DFT results

cubic Sc3GaGe (Pm-3m)
functional: PET-OMAD-S (machine-learned potential)
atomic volume: 24.3 Å^3/atom

WMoSe4, two-dimensional structure, uniaxially strained in-plane by +0.75%, normal to a shortest lattice vector
functional: GGA-PBE
EA: 3.68 eV

Nb (Im-3m), +2% biaxial strain in the (001) plane
functional: GGA-PBEsol
volumetric mass density: 8.676 g/cc
average nearest-neighbor distance: 2.849 Å
shortest Nb–neighbor distance in the first coordination shell: 2.849 Å
first-shell Nb bond distance (max.): 2.849 Å
perpendicular strain ε_⊥ along the (001) normal: -2.282 %
experimental value: unstrained Nb (bcc, Im-3m): density = 8.6 g/cm³ (293 K)

monoclinic GeSi5N8 (Pm), under biaxial strain of -3% in the (001) plane
functional: GGA-PBEsol
conduction-band effective mass: 0.79 m0

rhombohedral PtCu2Co2 (R3m)
functional: PET-OMat-S (machine-learned potential)
elastic modulus C44: 59.84 GPa
Hill-averaged Poisson ratio: 0.311
longitudinal sound velocity v_l (polycrystalline): 4.888 km/s
transverse wave speed c_T in a polycrystalline solid: 2.559 km/s
Debye temperature from elastic constants: 367.1 K

cubic V6SiAs (Pm-3), -1.5% [001] uniaxial strain
functional: GGA-PBE
atomic volume: 13.0 Å^3/atom

half-Heusler YPtSb, under biaxial strain of +2% in the (001) plane
functional: r²SCAN+SOC
softest optical mode frequency at q = 0 (negative if unstable): 115.5 cm^-1

tetragonal ReMoO6 (P4/mmm), +1% [100] uniaxial strain
functional: rev-vdW-DF2
calculated bandgap: 0.00 eV

trigonal Sr3Nb2HfO9 (P-3m1)
functional: SevenNet-l3i5 (machine-learned potential)
bulk modulus K: 168 GPa

MnFe2 (P-3m1), -1.5% biaxial strain in the (0001) plane
functional: MEAM (force field)
strain energy per atom: 5.058 meV atom⁻¹
avg. in-plane stress (+ = tension): -4.629 GPa

rhombohedral AuSbO2 (R-3m), at p = 10 GPa
functional: LDA
remark: doubtful
near-Fermi-level density of states (DOS, window half-width ≈ 0.2 eV): 0.082 states/eV per atom

tetragonal CuInSn2P4 (I-4), under uniaxial strain of +2.4% in the [001] direction, other dimensions fixed
functional: PET-MAD-S 1.6 (machine-learned potential)
strain energy per atom: 4.048 meV atom⁻¹
σ_uniaxial (tensile > 0): 2.285 GPa

CdHgSTe (Pmm2), +1% biaxial strain in the (001) plane
functional: Stillinger-Weber (force field)
strain energy per atom: 1.080 meV atom⁻¹
avg. in-plane stress (+ = tension): 0.598 GPa

orthorhombic SrFeBO4 (Ccc2)
functional: PBE+U
total magnetic moment per atom: 0.00 Bohr magnetons per atom

tetragonal Ba2TiNbO6 (P4/mmm)
functional: GGA-PBE
near-Fermi-level density of states (DOS, window half-width ≈ 0.2 eV): 0.214 states/eV per atom

rhombohedral Mo4S7Se (R3m)
functional: SevenNet-l3i5 (machine-learned potential)
atomic volume: 18.9 Å^3/atom

tetragonal SiO2 (I4_1/amd)
functional: GGA-PBE
remark: without LO-TO splitting
maximum zone-center phonon frequency (no LO-TO splitting): 895 cm^-1
experimental value: SiO2 (rutile (stishovite), P42/mnm): highest zone-centre phonon = 967 cm⁻¹ (Raman scattering)

Sc2InAlN4 (Pmmm)
functional: r²SCAN
conduction-band effective mass: 0.33 m0

trigonal GaAl5P3As3 (P3m1)
functional: GGA-PBEsol
elastic modulus C13: 41.17 GPa
elastic modulus C33: 154.2 GPa
elastic modulus C44: 38.03 GPa
Hill-averaged Poisson ratio: 0.267
calculated Vickers hardness (empirical relation): 6.536 GPa
longitudinal sound velocity v_l (polycrystalline): 6.378 km/s

orthorhombic Fe3Co2 (Fmmm), under biaxial strain of +1% in the (100) plane
functional: GGA-PBEsol
first-shell Fe bond distance (max.): 2.440 Å
perpendicular strain ε_⊥ along the (100) normal: -1.215 %

trigonal Mo2SeTe3 (P-3m1), P-3m1-ordered, unlike-pair fraction 20%
functional: LDA
remark: doubtful
conduction-band effective mass: 0.74 m0

alpha-MgCl2 (R-3m)
functional: r²SCAN+D3(BJ)-ATM
calculated minimum direct band gap: 6.452 eV
experimental value: band gap = 9.2 eV

rhombohedral Li4AgInSn2 (R-3m), -1.5% [11-20] uniaxial strain
functional: PET-OMat-S (machine-learned potential)
atomic volume: 18.6 Å^3/atom

CoAl2 (P-3m1)
functional: EAM (force field)
softest optical mode frequency at q = 0 (negative if unstable): 171.9 cm^-1